Calculations on Cd4ZnSe2Te3 (Imm2) with GGA-PBEsol yield a volume per atom of 30.4 Å³/atom.
With MS-PBEl, we obtain for a (0001)-oriented surface of In2Pd2Sc (P-3m1) (16.4 Å film) a surface energy per unit area of 1.00 J/m^2.
With GGA-PBEsol, we obtain for the (001) surface of Pd5AuIn6 (P2/m) (20.9 Å film) a nearest-neighbor distance averaged over all atoms of 2.780 Å, a distance between the top and bottom atomic planes of the slab of 19.02 Å and a shortest nearest-neighbor distance of 2.701 Å.
With r²SCAN, we obtain for VAu2AgSe4 (P-42m) (remark: doubtful) an electron effective mass of 1.67 m_e.
Calculations on lanthanum replacing yttrium in yttrium tetraboride (YB4) (P4/mbm) (1 in 8) with r²SCAN yield a N(E) within ~0.4 eV of EF of 0.115 states/eV per atom.
Calculations on tantalum replacing arsenic in silver(I) arsenate (Ag3AsO4) (P-43n) (1 in 4) with MACE-MPA-0 (machine-learned potential) yield a ΔE_sub of -4.30 eV.
With r2SCAN+SOC, we obtain for a neutral Ge vacancy in Ag3GeS4 (I-42m) (32-atom cell) a N(E) within ~0.4 eV of EF of 0.622 states/eV per atom.
With PET-OMat-S (machine-learned potential), we obtain for gallium replacing magnesium (site 3 of 3) in Zn3Cd2Mg3S8 (Pm) (1 in 6) a ΔE_sub of 2.22 eV.
With MACE-MPA-0 (machine-learned potential), we obtain for GaBAl6N4As4 (P1) (remark: doubtful: it relaxed to a cell whose proportions differ from the given one's by over 8%) a compression modulus of 109 GPa.
With GGA-PBEsol, we obtain for Ti3Au4 (I4/mmm) a N(E) within ~0.4 eV of EF of 0.651 states/eV per atom, a spin polarisation in the vicinity of the Fermi level of 6.62 % and a largest on-site spin moment of 0.217 μB.
With r²SCAN, we obtain for Zr3Co2Si4 (C2/m) a ΔEf of -0.80 eV atom⁻¹.
Calculations on a (11-20)-oriented surface of CuNb2CS2 (P3m1) (5.0 Å film) with SevenNet-0 (machine-learned potential) yield a surface energy per unit area of 0.91 J/m^2.
With HSE06, we obtain for Ga2CoTi6 (P-62m) a second-order elastic constant C44 of 96.71 GPa and a Poisson's ratio νH in the Hill approximation of 0.276.
With vdW-DF-C09, we obtain for AuZr2HfN (P4/mmm) a N(E) within ~0.4 eV of EF of 0.641 states/eV per atom and an excess enthalpy over a mechanical mixture of Pm-3m Hf3AuN and Pm-3m Zr3AuN of 0.725 meV atom⁻¹.
Calculations on PdTi2S6 (P-1) with PET-OMAD-S+D3(BJ) (machine-learned potential) yield a ΔEf of -1.05 eV atom⁻¹.
Calculations on the (100) surface of NpFe2Ge2 (I4/mmm) (4.0 Å film) with GGA-PBEsol (remark: doubtful) yield a N(E) within ~0.2 eV of EF of 1.015 states/eV per atom, a spin polarisation in the vicinity of the Fermi level of 46.36 % and a largest on-site spin moment of 1.248 μB.
Calculations on a (110)-oriented surface of SnRhTe (P21/c) (8.8 Å film) with r2SCAN+rVV10 yield a surface energy per unit area of 1.31 J/m^2.
With r²SCAN, we obtain for EuRhAl4Si2 (P4/mmm) a magnetic moment per atom of 0.86 μB/atom. Measurements on it find a saturation moment per atom of 0.875 μB (tetragonal ordered KCu4S3-type, single crystal, 1.8 K, isothermal magnetization).
Calculations on Rb4STe (R-3m) with r²SCAN yield a second-order elastic constant C44 of 6.89 GPa, a Poisson's ratio νH in the Hill approximation of 0.322, a polycrystalline longitudinal elastic wave velocity vl of 2.719 km s⁻¹, a S-wave velocity of the polycrystalline material of 1.394 km s⁻¹ and a θD from the mean sound velocity of 130.3 K.
With LDA, we obtain for a (0001)-oriented surface of FeMn3 (P63/mmc) (11.7 Å film) a workfunction of 4.93 eV.
With GGA-PBEsol, we obtain for AgScFr2Cl6 (Fm-3m) a Poisson's ratio νH in the Hill approximation of 0.342, a polycrystalline longitudinal elastic wave velocity vl of 3.127 km s⁻¹, a S-wave velocity of the polycrystalline material of 1.532 km s⁻¹ and a θD from the mean sound velocity of 169.0 K.
With HSEsol, we obtain for a (110)-oriented surface of NiRh3 (Pmmm) (6.5 Å film) a magnetic moment per atom of 1.16 μB/atom.
Calculations on M'-yttrium tantalate with GGA-PBEsol yield a strong optical absorption onset E_onset at 10 μm⁻¹ of 4.625 eV, a reflectance (589 nm) of 15.82 %, a n at 589 nm of 2.321, an Im(ñ) at 589 nm of 0.000, a n at 193 nm of 2.499 and an Im(ñ) at 193 nm of 1.067.
Calculations on a two-dimensional crystal of GaInS2 (Cm) (2 layers) with PET-OMat-S+D3(BJ) (machine-learned potential) yield a cleavage energy of 0.46 J/m^2.
With SevenNet-l3i5 (machine-learned potential), we obtain for Al3Cu2NiZr3 (P-62m) a volume per atom of 16.6 Å³/atom.
With LDA, we obtain for La substituting for Ca in CaYNi2As2 (P-3m1) (1 in 4) a N(E) within ~0.4 eV of EF of 0.534 states/eV per atom.
Calculations on nickel replacing palladium in AgPdMgSr (R3m) (1 in 8) with GGA-PBEsol yield a N(E) within ~0.4 eV of EF of 0.405 states/eV per atom.
With HSE06, we obtain for a (100)-oriented surface of In2CuAsSe2 (I-4m2) (4.2 Å film) a conduction band minimum below the vacuum level of 3.98 eV.
With GGA-PBEsol, we obtain for a (11-20)-oriented surface of In2CuNiPd (P3m1) (6.4 Å film) a N(E) within ~0.2 eV of EF of 0.575 states/eV per atom.
Calculations on a (100)-oriented surface of Ti5Ge (Cmmm) (7.8 Å film) with HISS yield a workfunction of 3.81 eV.
Calculations on neutral interstitial yttrium in Sc3Y5 (P4mm) (32-atom cell) with GGA-PBEsol yield a N(E) within ~0.4 eV of EF of 1.536 states/eV per atom.
With r²SCAN, we obtain for PtRh5 (P4/mmm) a volume per atom of 14.0 Å³/atom.